We ran r2SCAN on TaWN2 (Pmm2) (+1.5% biaxial strain in the (001) plane) and found that its volume per atom is 10.7 Å³ per atom.

We ran MACE-MPA-0 (machine-learned potential) on Ag6MgO4 (P63mc) and found that its volume per atom is 14.5 Å³ per atom.

When MnGe<sub>2</sub> (I4/mcm, tetragonal) is calculated with PBE, the volume per atom is 14.8 Å³ per atom.

We ran r2SCAN on ordered Cd<sub>0.5</sub>Zn<sub>0.5</sub>O (R3m, rhombohedral) (+1.5% biaxial strain in the (10-10) plane) and found that its volume per atom is 14.0 Å³ per atom.

When MgPb<sub>2</sub>TeO<sub>6</sub> (I4/mmm, tetragonal) is calculated with PBE, the volume per atom is 13.2 Å³ per atom. In the lab, MgPb2TeO6 (Fm-3m) shows a volume of 12.72 Å³/atom (diffraction).

We ran PET-OMat-S+D3(BJ) (machine-learned potential) on SnO<sub>2</sub> (P4<sub>2</sub>/nmc, tetragonal) and found that its volume per atom is 11.7 Å³ per atom. In the lab, SnO2 (P42/mnm) shows a volume of 11.91 Å³/atom (diffraction).

When AlVSe4 (I-4) (-1.2% biaxial strain in the (001) plane) is calculated with PBEsol, the volume per atom is 24.8 Å³ per atom.

When Hf6Co16Ge7 (Fm-3m) is calculated with PBE, the volume per atom is 13.2 Å³ per atom.

When MgSO<sub>4</sub> (Cmcm, orthorhombic) (-1.5% biaxial strain in the (001) plane) is calculated with PET-MAD-S 1.6 (machine-learned potential), the volume per atom is 10.8 Å³ per atom. In the lab, unstrained MgSO4 (Cmcm) shows a volume of 10.96 Å³/atom (4 K, diffraction).

When ordered Cd<sub>0.6</sub>Zn<sub>0.4</sub>O (R-3m, rhombohedral) is calculated with MACE-MPA-0 (machine-learned potential), the volume per atom is 12.2 Å³ per atom.

When TiVSi (R3m, rhombohedral) (at 3 GPa) is calculated with PBEsol, the volume per atom is 15.0 Å³ per atom.

We ran PBE+D3(BJ) on RuBr<sub>3</sub> (P6<sub>3</sub>/mcm, hexagonal) (+1.2% biaxial strain in the (0001) plane) and found that its volume per atom is 26.5 Å³ per atom. In experiments on unstrained RuBr3 (P63/mcm), the volume is 26.69 Å³/atom (293 K, diffraction).

We ran r2SCAN on Ni<sub>2</sub>Cu<sub>2</sub>In<sub>3</sub>Sn (Pmm2, orthorhombic) and found that its volume per atom is 16.8 Å³ per atom.

We ran PET-OMat-S (machine-learned potential) on 6H-SiC (P63mc) (+2.4% biaxial strain in the (11-20) plane) and found that its volume per atom is 10.9 Å³ per atom. In the lab, unstrained SiC (6-layer polytype, P63mc) shows a volume of 10.36 Å³/atom (diffraction).

We ran revTPSS on HfC (P63/mmc) and found that its volume per atom is 14.6 Å³ per atom.

We ran RPBE on WSiO4 (P4/mmm) (at 5 GPa) and found that its volume per atom is 9.2 Å³ per atom.

We ran PBE on c-BP (-3% biaxial strain in the (111) plane) and found that its volume per atom is 11.1 Å³ per atom. Experimentally, unstrained BP (F-43m) has a volume of 11.77 Å³/atom (diffraction).

When Ti3C2 MXene (P63/mmc) is calculated with PBEsol, the volume per atom is 12.0 Å³ per atom.

We ran LDA on CsCl-type TiFe and found that its volume per atom is 12.0 Å³ per atom. Experiment gives it a volume of 13.18 Å³/atom (diffraction).

When HfNbTa2Mo4 (P4/mmm) is calculated with r2SCAN, the volume per atom is 17.0 Å³ per atom.

When MoVS<sub>2</sub>Se<sub>2</sub> (P3m1, trigonal) (-1.5% biaxial strain in the (0001) plane) is calculated with PBE+D3(BJ), the volume per atom is 17.7 Å³ per atom.

When 3C-AlN is calculated with LAK, the volume per atom is 10.5 Å³ per atom. Experiment gives AlN (P63mc) a volume of 10.43 Å³/atom (diffraction).

We ran SevenNet-l3i5 (machine-learned potential) on cubic perovskite CaSnO<sub>3</sub> (at 2.5 GPa) and found that its volume per atom is 13.2 Å³ per atom. Measurements on CaSnO3 (Pm-3m) at ambient pressure find a volume of 10.97 Å³/atom (diffraction).

When Nb3Sb (Pm-3n) (-1% biaxial strain in the (111) plane) is calculated with PBEsol, the volume per atom is 17.8 Å³ per atom. When unstrained Nb3Sb (Pm-3n) is measured, the volume is 18.24 Å³/atom (diffraction).

We ran PBEsol on LaMn<sub>2</sub>Si<sub>2</sub> (I4/mmm, tetragonal) (+1.5% biaxial strain in the (001) plane) and found that its volume per atom is 16.8 Å³ per atom. In experiments on unstrained LaMn2Si2 (I4/mmm), the volume is 17.96 Å³/atom (diffraction).

When TaMo<sub>2</sub>N<sub>3</sub> (P-3m1, trigonal) (at 6 GPa) is calculated with r2SCAN, the volume per atom is 10.2 Å³ per atom.

We ran r2SCAN on Mn<sub>2</sub>P (P-62m, hexagonal) (no spin) and found that its volume per atom is 10.7 Å³ per atom. In the lab, Mn2P (P-62m) shows a volume of 12.26 Å³/atom (diffraction).

When Sn (P6<sub>3</sub>/mmc, hexagonal) is calculated with AM05, the volume per atom is 35.3 Å³ per atom. In experiments on Sn (I41/amd), the volume is 27.06 Å³/atom (298 K, diffraction).

When Hf<sub>3</sub>GeO<sub>8</sub> (P-43m, cubic) is calculated with SevenNet-l3i5 (machine-learned potential), the volume per atom is 10.8 Å³ per atom.

When SnSSe (P3m1, trigonal) is calculated with r2SCAN+rVV10, the volume per atom is 24.8 Å³ per atom.

We ran EAM (force field) on Fe<sub>8</sub>Co<sub>7</sub>Ni (P4/mmm, tetragonal) (-1% biaxial strain in the (001) plane) and found that its volume per atom is 11.3 Å³ per atom.

We ran r2SCAN on CsW3Cl9 (P-3) (+0.8% biaxial strain in the (0001) plane) and found that its volume per atom is 26.9 Å³ per atom.